Computed values

Task: estimate the optB88-vdW result for SnGeSiO6 in P312, trigonal.
Answer: volume per atom 10 Å3/atom

Task: estimate the PET-MAD-S 1.6 (machine-learned potential) result for Mg3PbSe2Te2 in Amm2, orthorhombic.
Answer: volume per atom 31 Å3/atom

Task: estimate the LDA result for In5Mg3Pt4 in P-43m, cubic.
Answer: volume per atom 21 Å3/atom

Q: What does r2SCAN+rVV10 give for SnCuLa3Se7 in P63, hexagonal (uniaxial strain ∥ [11-20]: -1.5%)?
A: The volume per atom is 26 Å3/atom.

Task: estimate the BEEF-vdW result for SbPSe in Immm.
Answer: volume per atom 25 Å3/atom

Task: estimate the r2SCAN+rVV10 result for Mo3S2Te4 in P3m1, trigonal.
Answer: volume per atom 23 Å3/atom

Task: estimate the r2SCAN+D3(BJ) result for In3Ga4P6As in R3m.
Answer: volume per atom 23 Å3/atom

Q: What does EAM (force field) give for Cu2AgNi in I-4m2, tetragonal?
A: The volume per atom is 13 Å3/atom.

Q: What does r2SCAN give for Zn2AgZr in Fm-3m, cubic?
A: The volume per atom is 17 Å3/atom.

Task: estimate the r2SCAN result for MgInAlO4 in R3m.
Answer: volume per atom 11 Å3/atom

Q: What does r2SCAN give for CdSe in Fm-3m, cubic?
A: The volume per atom is 23 Å3/atom.
Measurements on CdSe (P63mc) find a volume of 28.05 Å³/atom (diffraction).

Q: What does r2SCAN+D3(BJ) give for SnHfTa2Se8 in C2/m, monoclinic?
A: The volume per atom is 25 Å3/atom.

Q: What does SevenNet-0 (machine-learned potential) give for AgNi3Co2 in P4/mmm, tetragonal (-0.75% equibiaxial strain in (001))?
A: The volume per atom is 12 Å3/atom.

Q: What does r2SCAN give for Na2N3Br in P4/mbm, tetragonal?
A: The volume per atom is 17 Å3/atom.

Q: What does PBEsol give for CaPt6B2 in P6/mmm?
A: The volume per atom is 16 Å3/atom.

Task: estimate the r2SCANh result for AlAgS2 in P-4m2, tetragonal (at 1 GPa).
Answer: volume per atom 21 Å3/atom
In the lab, AlAgS2 (P3m1) at ambient pressure shows a volume of 18.14 Å³/atom (diffraction).